Q: What does PBEsol give for rock salt indium phosphide(1 1 0) in Fm-3m, No. 225 (9.7 Å slab)?
A: The work function is 4.67 eV.
Measurements on InP (F-43m) find a work function of 4.65 eV ((110) face).

Q: What does PBE+U give for V_Pb⁰ in tetragonal PTO in P4mm, No. 99 (30 atoms/cell)?
A: The calculated largest eigenvalue gap in the neighborhood of the Fermi level is 1.369 eV and the calculated energy of the lowest unoccupied state relative to the highest occupied state is 0.619 eV.